DFT results

When quartz (SiO2) [No. 154] (biaxial ε_∥ = -1.5%, (0001) plane) is calculated with GGA-PBEsol (remark: without LO-TO splitting), the top zone-centre optical mode is 1137 cm⁻¹. In the lab, unstrained SiO2 (P3221) shows a highest zone-centre phonon of 1157 cm⁻¹ (1.5 K, infrared reflectivity fit).
We ran vdW-DF on WMoS2Se2 [P-6m2] (+3% biaxial strain in the (0001) plane) (remark: without LO-TO splitting) and found that its top zone-centre optical mode is 405 cm⁻¹.
When rhombohedral ordered Hg0.5Zn0.5S [No. 160] (biaxial ε_∥ = +1%, (0001) plane) is calculated with PET-OMat-S (machine-learned potential) (remark: without LO-TO splitting), the top zone-centre optical mode is 303 cm⁻¹.
When 2H-WSSe [No. 186] ([1-100], [11-20] shear strain component = +4.5%) is calculated with PET-MAD-S 1.6+D3(BJ) (machine-learned potential) (remark: without LO-TO splitting), the top zone-centre optical mode is 413 cm⁻¹. As measured, WSSe (Janus 2H-type monolayer, P3m1) has a highest zone-centre phonon of 423 cm⁻¹ (monolayer, 10 K, Raman).
We ran rigid-ion Morse (force field) on cubic BaCaTi2O6 [No. 225] (remark: without LO-TO splitting) and found that its top zone-centre optical mode is 847 cm⁻¹.
When trigonal GaAl2AsSb2 [No. 156] (biaxial ε_∥ = -2.25%, (0001) plane) is calculated with GGA-PBE (remark: without LO-TO splitting), the top zone-centre optical mode is 350 cm⁻¹.
We ran MACE-MPA-0 (machine-learned potential) on cubic AgNi2In [No. 216] (remark: without LO-TO splitting) and found that its top zone-centre optical mode is 180 cm⁻¹.
We ran vdW-DF on cubic RbCdF3 [No. 221] (at the lattice parameters of RbZnF3) (remark: without LO-TO splitting) and found that its top zone-centre optical mode is 593 cm⁻¹.